compound & space group & case & functional & remark & result & lab value \\
\hline
In4Al2As3Sb3 & P3m1, no. 156 & - & vdW-DF2 & - & formation enthalpy -0.25 eV/atom & - \\
monoclinic wolframite-type cupric tungstate & P2/c, no. 13 & +1% isotropic strain within the (010) plane & PET-OMat-S (machine-learned potential) & not the ground state; without LO-TO splitting & highest optical phonon frequency at Γ 853 cm^-1 & unstrained CuWO4 (P-1): highest zone-centre phonon = 905.9 cm⁻¹ (single crystal, Raman scattering) \\
Rb2AuCuSe2 & C2/m & - & r2SCAN+D3(BJ)-ATM & - & me* 0.43 m0 & - \\
CeLiGe & P63/mmc & - & DFT-PBEsol & - & lowest optical phonon frequency at Γ (imaginary shown as negative) 48.23 cm^-1 & - \\